First-principles data

| Crystal | Symmetry | System | Functional | Remark | Result | measured |
|---|---|---|---|---|---|---|
| K2TeO3 | Cc | - | DFT (PBEsol) | - | V/N 19.5 A^3/atom | K2TeO3 (P-3): volume 20.11 Å³/atom (diffraction) |
| ZnLuPO | R3̄m, no. 166 | uniaxial strain ∥ [11̄00]: -0.8% | r2SCAN meta-GGA | - | ε(0) 17.8 | - |
| Zn₃Cd₂Se₃Te₂ | R3m, no. 160 | (112̄0) in-plane biaxial strain of +1%, no out-of-plane cell relaxation | DFT (PBEsol) | - | E(ε) − E(0) 1.991 meV atom⁻¹; ⟨σ_∥⟩ (tension positive) 1.169 GPa | - |
| alpha-oxygen (O) | - | pressure: 1.5 GPa | rev-vdW-DF2 | - | V/N 14.8 A^3/atom | - |
| ZnNaCsO₂ | C2/c, no. 15 | - | SevenNet-0 (machine-learned potential) | - | V/N 17.4 A^3/atom | - |
| MgPtLa₂N | P4/mmm, no. 123 | - | r2SCAN meta-GGA | - | V/N 21.5 A^3/atom | - |
| V₂YLaO₈ | I4̄, no. 82 | -2% (100) biaxial strain | r2SCAN meta-GGA | without LO-TO splitting | maximum zone-center phonon frequency (no LO-TO splitting) 860 cm^-1 | - |
| D022 VPt3 | I4/mmm | - | HSEsol | - | V/N 14.4 A^3/atom | volume 14.36 Å³/atom (diffraction) |
| L12 Pd3Sn | Pm-3m | - | HISS | - | calculated band gap 0.00 eV | - |
| Mo3WO12 | Cm | - | r2SCAN meta-GGA | - | ω_max(Γ) of the simulation cell 1027 cm^-1 | - |
| Cu₂ScLuO₂Se₂ | P4mm, no. 99 | - | PBEsol+U+D3(BJ)-ATM | doubtful | hole conductivity effective mass (directional harmonic mean) 0.442 m₀ | - |
| Sn₆STe₅ | P3̄m1, no. 164 | - | r2SCAN meta-GGA | - | a-axis length 4.440 Å; unit-cell parameter c 21.72 Å; ρ 6.189 g/cm3; average nearest-neighbour interatomic distance 3.121 Å; shortest Te–X distance (X in the first shell) 3.171 Å; longest Te–X distance (X = first-shell neighbor) 3.178 Å | - |